Calculated properties

Formula & Space group & Case & Theory & Calculated band gap E$_{g}$ [eV] & measured \\
\hline
Y$_{2}$Ti$_{2}$O$_{3}$S$_{3}$ & P-4m2, tetragonal & under an applied pressure of 5 GPa & LDA & 0.0 & - \\
HfNi$_{2}$Si$_{2}$ & I4/mmm, tetragonal & ε$_{biax}$ = +1% in the (001) plane & r2SCAN & 0.0 & - \\
cerium (Ce) & Fm-3m, cubic & relaxed from C2/m & LDA & 0.0 & Ce (γ, cubic): band gap 0 eV (metallic, no gap) \\
Fe$_{2}$Pt$_{2}$Cu$_{3}$ & I4/mmm, tetragonal & - & PBEsol & 0.0 & - \\
CaPbTi$_{2}$O$_{6}$ & P4/mmm, tetragonal & - & PBE & 1.6 & - \\
zinc telluride (ZnTe) & - & - & GW (G0W0@PBE) & 2.3 & band gap 2.26 eV (298 K) \\
Zn2SO4 & P2/c & +1.5% biaxial strain in the (001) plane & PBE+D3(BJ) & 2.4 & - \\
Sr$_{2}$ZrTiO$_{6}$ & Fm-3m, cubic & in the Ba$_{2}$ZrTiO$_{6}$ lattice & PBE & 2.3 & - \\
ordered GeS$_{0.25}$Se$_{0.75}$ & Pmm2, orthorhombic & - & B3PW91 & 1.4 & GeS0.25Se0.75 (alloy, Pnma): band gap 1.27 eV (nanostructure, diffuse reflectance) \\
SnSi$_{2}$CGe$_{2}$ & Imm2, orthorhombic & +3% [001]/[100] shear strain & WC & 0.0 & - \\
ScAlN2 & P3m1 & +3% biaxial strain in the (0001) plane, other dimensions held & HSE06 & 4.0 & - \\
Pt$_{4}$S$_{4}$Te$_{3}$Se & - & isolated sheet & HSE06 & 1.7 & - \\
hexagonal Ge2Bi2Te5 & P-3m1 & - & GW (G0W0@PBEsol) & 0.8 & - \\
ordered MoS$_{0.25}$Se$_{1.75}$ & P3m1, trigonal & ε$_{biax}$ = -0.5% in the (0001) plane & HSE06@PBE & 1.0 & - \\
B20 cobalt monosilicide & - & - & B3LYP & 0.6 & - \\
Pb4As & I4/mmm & +4.5% shear strain between [100] and [001] & PBEsol & 0.0 & - \\
Fe$_{4}$Co$_{3}$Ni & Pmm2, orthorhombic & ε$_{biax}$ = +1% in the (010) plane & PBEsol & 0.0 & - \\
ordered W$_{0.75}$Mo$_{0.25}$Te$_{2}$ & P-6m2, hexagonal & -1.2% strain applied along the [11-20] axis & PBEsol & 0.7 & - \\
Sc$_{3}$In$_{2}$AlN$_{6}$ & P3m1, trigonal & ε$_{biax}$ = +1.5% in the (0001) plane & HSEsol & 1.7 & - \\
W2CoAl5 & P4/mmm & - & PW91 & 0.0 & - \\
PtSeTe & P3m1, trigonal & - & LAK & 0.0 & - \\
LuDyFe$_{4}$ & F-43m, cubic & ε$_{biax}$ = +2.4% in the (001) plane & PBEsol & 0.0 & - \\
paraelectric lithium niobate & - & - & HSE06@PBE & 4.5 & LiNbO3 (R3c): optical gap 3.8 eV (single crystal, onset of fundamental absorption, approximate) \\
Ag$_{7}$Cu$_{5}$Sn$_{3}$Sb & Pmm2, orthorhombic & +2.25% [001]/[010] shear strain & LDA & 0.0 & - \\
HfTiO4 & P21 & -2.25% biaxial strain in the (001) plane & PBEsol & 2.6 & HfTiO4 (orthorhombic, Pbcn): optical gap 3.42 eV (film, annealed, indirect allowed transition, XPS Hf:Ti 0.38:0.62, optical absorption) \\
NbSTe$_3$W & - & 2D slab, with the lattice vectors of NbWSe$_3$S & PBE & 0.0 & - \\
iron diboride (FeB$_{2}$) & Pnma, orthorhombic & ε$_{biax}$ = +2% in the (010) plane & GW (G0W0@PBE) & 0.5 & - \\
InGaSSe & Pm, monoclinic & +1.5% strain applied along the [100] axis & PBE+D3(BJ) & 0.6 & - \\
Zn2GeSiN4 & P21 & -0.5% biaxial strain in the (001) plane & HSE06@PBE & 4.4 & - \\
Ge$_{2}$Ga$_{2}$Te$_{5}$ & P-3m1, trigonal & in the Ge$_{2}$Sb$_{2}$Te$_{5}$ lattice & LDA & 0.0 & - \\
β-silicon nitride & - & - & revPBE & 4.3 & Si3N4 (amorphous): band gap 5.0 eV (298 K) \\
HfZrTiN$_{3}$ & P3m1, trigonal & - & optB88-vdW & 0.0 & - \\